Simulation summary

SevenNet-0 (machine-learned potential) predicts that PbHg3Te4 (space group I-42m) has a Voigt–Reuss–Hill shear modulus of 6.68 GPa, a modulus of elasticity (Hill average) of 18.69 GPa, a second-order elastic constant C11 of 36.31 GPa, a second-order elastic constant C12 of 27.63 GPa, a second-order elastic constant C13 of 28.51 GPa and a second-order elastic constant C33 of 36.81 GPa.
SevenNet-l3i5 (machine-learned potential) predicts that CoNi3GeSi3 (space group R3) (+1.5% biaxial strain in the (0001) plane) has an elastic strain energy of 3.102 meV atom⁻¹ and a half-trace of the in-plane stress tensor (compression negative) of 2.804 GPa.
DFT (LDA) gives AuCu2In2 (space group I4mm) an average DOS within approximately ±0.2 eV of the Fermi level of 0.361 states/eV per atom.
DFT (r2SCAN) gives Pt7Si (space group Fm-3m) an E_f of -0.16 eV per atom.
MACE-MPA-0 (machine-learned potential) predicts that Cs2ThI6 (space group Fm-3m) (remark: without LO-TO splitting) has a highest phonon wavenumber at q = 0 (without LO–TO splitting) of 142 cm⁻¹.
DFT (r2SCAN) gives La2IrO5 (space group I4/m) an average DOS within approximately ±0.4 eV of the Fermi level of 0.603 states/eV per atom.
DFT (PBEsol) gives Cu2CdSnS4 (CCdTS) (space group P1) an average DOS within approximately ±0.4 eV of the Fermi level of 0.293 states/eV per atom and a total-energy difference E − E(ordered I-42m) of 73.36 meV atom⁻¹.
EAM (force field) predicts that FePtNi14 (space group Amm2) has a Voigt–Reuss–Hill shear modulus of 73.34 GPa, a modulus of elasticity (Hill average) of 192.9 GPa, a ν_VRH of 0.315, a longitudinal wave velocity of the polycrystalline aggregate of 5.197 km s⁻¹, a S-wave velocity of the polycrystalline material of 2.700 km s⁻¹ and a Debye temperature Θ_D from the average sound velocity of 403.7 K.
r2SCAN-L gives Mg3Y4Ga (space group P4/mmm) an atomic volume of 25.8 Å^3/atom.
r2SCAN+SOC predicts that Ca2LiAuIn4 (space group Amm2) (on the lattice of Sr2LiAuIn4) has an average DOS within approximately ±0.2 eV of the Fermi level of 0.356 states/eV per atom.
hybrid DFT (HSE06) gives ZrMnCoSn (space group F-43m) an atomic volume of 15.0 Å^3/atom.
SevenNet-l3i5 (machine-learned potential) gives MgCoO2 (space group Pmmm) an atomic volume of 9.8 Å^3/atom.
hybrid DFT (HSE06) predicts that Mg3HgZnS5 (space group R3m) (+0.5% biaxial strain in the (11-20) plane) has a calculated VBM–CBM gap of 2.22 eV.
OFR2 gives Ag2Zn3Al3 (space group R32) an E_f of 0.00 eV per atom.
vdW-DF gives ordered MgTe0.2Se0.8 (space group Immm) (-1% biaxial strain in the (100) plane) a harmonic mean of the directional hole effective masses of 0.471 m0.
DFT (r2SCAN) predicts that TiAu4 (space group I4/m) (+1.5% uniaxial strain along [100]) has an atomic volume of 17.0 Å^3/atom.
DFT (PBEsol) predicts that La4AgAuSi4 (space group Cm) has a unit-cell edge length a of 11.12 angstrom, a unit-cell edge length b of 4.367 angstrom, a lattice parameter c of 11.03 angstrom, a D_calc of 6.921 g/cm^3, an average nearest-neighbor distance of 2.724 angstrom and a lattice angle β of the conventional cell of 119.3 deg.
PET-OMAD-S (machine-learned potential) predicts that Zn3HgSSe3 (space group Pm) (remark: without LO-TO splitting) has a highest phonon wavenumber at q = 0 (without LO–TO splitting) of 275 cm⁻¹.
PET-MAD-S 1.6 (machine-learned potential) gives CaWSe4 (space group I41/a) (remark: without LO-TO splitting) a highest phonon wavenumber at q = 0 (without LO–TO splitting) of 316 cm⁻¹.
r2SCAN+D3(BJ) gives TaSn2SSe5 (space group P3m1) (-1.5% biaxial strain in the (0001) plane) a perpendicular strain ε_⊥ along the (0001) normal of 0.968 %.
DFT (PBEsol) gives MnIr3Al2 (space group P-3m1) (at 10 GPa) an atomic volume of 12.9 Å^3/atom.
DFT (r2SCAN) gives La6GeTe3S2 (space group C2/m) (-1.2% uniaxial strain along [010]) an average DOS within approximately ±0.4 eV of the Fermi level of 0.456 states/eV per atom, an elastic strain energy of 0.953 meV atom⁻¹ and an applied uniaxial stress (σ > 0 for tension) of -0.855 GPa.
WC gives CoGaGe (space group P4/nmm) a magnetic moment per atom of 0.14 Bohr magnetons per atom.
DFT (PBEsol) gives RbCrS2O8 (space group P-3) a D_calc of 3.292 g/cm^3, an average nearest-neighbor distance of 1.643 angstrom, a unit-cell edge length a of 4.794 angstrom, a lattice parameter c of 8.354 angstrom and an average of the 6 shortest interatomic distances from the Rb site of 2.962 angstrom. Experimentally, it has a = 4.785, c = 8.368 Å (298 K, neutron powder diffraction).